First-principles data

ZnTiNb2O8 in P2, #3
functional: r2SCAN+rVV10
theoretical density: 5.40 g/cm3
signed distance to the hull of all other phases (positive above): 20 meV per atom
cohesive energy: 6.40 eV/atom

Ba5Sc6O14 in Cmc21, #36
functional: HSE06
calculated minimum direct band gap: 5.06 eV
calculated SOC-corrected band gap: 5.05 eV

In2MoO6 in P321, (10-11) surface
functional: r2SCAN+rVV10
surface energy: 1.14 J m-2

Pr7YNi8Bi8 in F-43m
functional: HSE06
ΔH_f: -0.82 eV/atom

CaSnO3 in Cmcm
functional: r2SCAN+rVV10
theoretical density: 5.69 g/cm3
signed distance to the hull of all other phases (positive above): 29 meV per atom
cohesive energy: 5.37 eV/atom
experiment: CaSnO3 (perovskite type, Pnma): density 5.572 g/cm³ (X-ray cell volume)

Bi3Te2S in P-3m1
functional: r2SCAN
elastic shear modulus: 14 GPa
Young's modulus of elasticity: 34 GPa

Hf3SiO in Cmcm
functional: r2SCAN+rVV10
magnetic moment: 0.00 μB per atom

CaY2O4 in Pnma, #62, carriers: both
functional: HSE06
minimum eigenvalue of the electron effective mass tensor at the HSE06 level: 0.67 mₑ
maximum eigenvalue of the electron effective mass tensor at the HSE06 level: 1.34 mₑ
assured electron density-of-states effective mass (HSE06): 0.92 mₑ
HSE06 Fermi surface complexity factor for electrons: 1
assured electron complexity factor (HSE06): 1
minimum same-k energy spacing from the lowest conduction band to the next near the conduction band minimum in HSE06: 0.39 eV

Mg2GeO4 in Fd-3m, O vacancy
functional: the study of a defect (r2SCAN, against HSE06's band edges)
O vacancy formation energy under O-poor conditions with the Fermi level at mid-gap: 1.89 eV

cinnabar CdTe in P3121, #152
functional: HSE06+D3
V/N: 29.7 Å³/atom
experiment: CdTe (F-43m): volume 34.01 Å³/atom (diffraction)

YAl2 in Fd-3m, (311) surface
functional: r2SCAN
work function φ: 3.61 eV

ordered Hf1.5Ti0.5N in Amm2, #38, (131)-oriented surface
functional: r2SCAN
surface energy: 2.44 J m-2